[optB86b-vdW] Pt2FeTi in #139: cell volume per atom = 14.3 Å³ per atom
[GGA-PBEsol] La3GeS2 in C2/c: cell volume per atom = 26.2 Å³ per atom
[rigid-ion Morse (force field)] monoclinic ZrO2 in P21/c: cell volume per atom = 11.8 Å³ per atom [observed: volume = 11.73 Å³/atom (298 K, diffraction)]
[HSE06+D3] CI3F3Si in #12: cell volume per atom = 31.3 Å³ per atom
[r2SCAN meta-GGA] Ga2CaTe4 in #111: cell volume per atom = 37.0 Å³ per atom
[HSE06 hybrid DFT] Y2SrS4 in #10: cell volume per atom = 27.0 Å³ per atom
[GGA-PBEsol] Cs2TiCl2Br4 in I4/mmm: cell volume per atom = 32.1 Å³ per atom
[WC] atokite (SnPd3): cell volume per atom = 15.9 Å³ per atom [observed: volume = 15.61 Å³/atom (diffraction)]
[GGA-PBEsol] ZnLiNaTe2 in #156, +3% biaxial strain in the (0001) plane: cell volume per atom = 26.5 Å³ per atom
[GGA-PBEsol] Ca2Pd3As in R-3m: cell volume per atom = 18.3 Å³ per atom
[LAK] AuCs3Ge4 in #59: cell volume per atom = 38.3 Å³ per atom [observed: volume = 35.69 Å³/atom (diffraction)]
[MS-B86bl] Al2CrNb3B2 in #156: cell volume per atom = 14.3 Å³ per atom
[PBEsol+D3(BJ)-ATM] WK4O5 in #79: cell volume per atom = 16.5 Å³ per atom
[r2SCAN meta-GGA] Pb3CdSnS5 in R3m: cell volume per atom = 24.9 Å³ per atom
[HSE06 hybrid DFT] Sn2AgAuCu in #156: cell volume per atom = 20.6 Å³ per atom
[PET-OMat-S (machine-learned potential)] Cs3SO4H in #215, +1% uniaxial strain along [111]: cell volume per atom = 24.8 Å³ per atom
[r2SCAN meta-GGA] Sr2CuWO6 (strontium copper tungstate) in #87, +1.5% biaxial strain in the (100) plane: cell volume per atom = 12.7 Å³ per atom [observed: unstrained Sr2CuWO6 (I4/m): volume = 12.40 Å³/atom (diffraction)]
[GGA-PBEsol] Sn2ZnMgP4O16 in #12: cell volume per atom = 11.5 Å³ per atom
[TM] NaScO2 in P63/mmc: cell volume per atom = 11.9 Å³ per atom [observed: NaScO2 (R-3m): volume = 11.77 Å³/atom (diffraction)]
[HSE06 hybrid DFT] Y2SO6 in #121: cell volume per atom = 12.6 Å³ per atom
[r2SCAN meta-GGA] AgAuGeO2 in C2/c: cell volume per atom = 16.0 Å³ per atom
[DFT-LDA] Li3PSe4 in I-42m: cell volume per atom = 21.6 Å³ per atom
[rev-vdW-DF2] In6S2Se2Te5 in #12: cell volume per atom = 28.2 Å³ per atom
[GGA-PBEsol] In4NP2As in #6: cell volume per atom = 23.1 Å³ per atom